DFT results

formula & symmetry & theory & result & observed \\
\hline
trigonal CaF6VZn & P-31c, no. 163 & r2SCAN+U and HSE06 & electronic dielectric constant 2.18; lattice contribution to the permittivity ε_latt 3.88; refraction index 1.48; linear birefringence 0.031; below-gap reflectance 0.037; electronic polarizability 8.03 Å³ per formula unit & - \\
Al2SnTe & I-42d & HSE & electronic dielectric constant 10.9; refraction index 3.30; linear birefringence 0.033; below-gap reflectance 0.287; electronic polarizability 22.0 Å³ per formula unit & - \\
defect chalcopyrite In2Se4Zn & - & r2SCAN and r2SCAN+rVV10 & electronic dielectric constant 6.87; lattice contribution to the permittivity ε_latt 3.29; refraction index 2.62; linear birefringence 0.009; below-gap reflectance 0.200; electronic polarizability 29.6 Å³ per formula unit & In2Se4Zn (I-4): electronic permittivity 6.84 (film, nanostructure, transmittance and reflectance) \\
trigonal BaBi2Ca2 & P-3m1, no. 164 & r2SCAN and r2SCAN+rVV10 & electronic dielectric constant 7.83; lattice contribution to the permittivity ε_latt 5.36; refraction index 2.80; linear birefringence 0.071; below-gap reflectance 0.224; electronic polarizability 33.3 Å³ per formula unit & - \\
trigonal CrO6SeY & P-31c, no. 163 & HSE & electronic dielectric constant 3.93; refraction index 1.98; linear birefringence 0.168; below-gap reflectance 0.109; electronic polarizability 12.2 Å³ per formula unit & - \\
BaYAgS3 & P21/m & HSE & electronic dielectric constant 5.38; refraction index 2.32; linear birefringence 0.125; below-gap reflectance 0.158; electronic polarizability 21.2 Å³ per formula unit & - \\
rhombohedral B2FeInO6 & R-3, no. 148 & HSE & electronic dielectric constant 3.78; refraction index 1.94; linear birefringence 0.109; below-gap reflectance 0.103; electronic polarizability 11.2 Å³ per formula unit & - \\
monoclinic Ba4C4F2MgN8 & P2_1/c, no. 14 & r²SCAN & electronic dielectric constant 3.41; lattice contribution to the permittivity ε_latt 7.86; refraction index 1.85; linear birefringence 0.074; below-gap reflectance 0.088; electronic polarizability 30.5 Å³ per formula unit & - \\